## tetragonal CdTl2ZnF6 (P4/mmm, no. 123), external pressure of 3 GPa
DFT-PBEsol results
atomic volume: 14.9 Å³/atom

## Ti5Se6Te4 (P-3m1)
DFT (r2SCAN) results
remark: doubtful: it includes the strain energy of another functional's geometry
E_form: -1.11 eV per atom

## VPt3Se5Te3 (P3m1)
optB88-vdW results
net magnetization: 0.13 μB/atom

## monoclinic Cu3Ag7 (C2/m, no. 12)
hybrid DFT (HSE06) results
density of electronic states g(E) within roughly 0.2 eV on either side of the Fermi level: 0.233 states/eV per atom

## rhombohedral CoIrZr2 (R-3m, no. 166)
DFT-PBEsol results
speed of sound (shear waves, polycrystal): 2.105 km/s
Debye temperature from elastic constants: 276.9 K

## Na2CdMnCl6 (R3)
PBEsol+SOC results
net magnetization: 0.50 μB/atom

## trigonal Sc2C (P-3m1, no. 164), -2.25% (0001) biaxial strain, out-of-plane dimension fixed
hybrid DFT (HSE06) results
theoretical E_gap: 0.00 eV

## monoclinic ZnSn2PbSe4 (P2/m, no. 10)
vdW-DF-C09 results
remark: doubtful: it includes the strain energy of another functional's geometry
E_form: -0.48 eV per atom

## rhombohedral AlFe4Hf3 (R-3m, no. 166)
DFT-PBEsol results
bulk elastic modulus: 188 GPa

## orthorhombic Ga5Al3Ca2 (Amm2, no. 38), +2% equibiaxial strain in (010)
optPBE-vdW results
remark: doubtful
strain-induced change in total energy: 5.045 meV/atom

## WCo7 (Fm-3m), +2% biaxial strain in the (001) plane
hybrid DFT (HSE06) results
density of electronic states g(E) within roughly 0.2 eV on either side of the Fermi level: 0.455 states/eV per atom
DOS spin polarization near EF: 51.25 %
largest local magnetic moment (spin contribution): 1.903 Bohr magnetons

## orthorhombic Al2CuCo2IrMn2 (Fmm2, no. 42)
DFT (r2SCAN) results
remark: doubtful: it includes the strain energy of another functional's geometry
E_form: -0.47 eV per atom

## W2MoRh (R-3m)
DFT-PBEsol results
atomic volume: 15.2 Å³/atom

## rhombohedral AlSb (R-3m, no. 166), external pressure of 2 GPa
LDA+SOC results
atomic volume: 21.4 Å³/atom
expt.: AlSb (F-43m) at ambient pressure: volume 28.86 Å³/atom (diffraction)

## monoclinic C6H4Br2O2S (Pc, no. 7), -2% equibiaxial strain in (001)
r²SCAN+D3(BJ) results
longest S bond length in the first coordination shell: 1.725 Å
out-of-plane strain ε⊥ for the (001) orientation: 0.962 %

## orthorhombic Sc4CaSrO8 (Amm2, no. 38), same cell size and shape as SrCaY4O8
M06-SX results
theoretical E_gap: 5.07 eV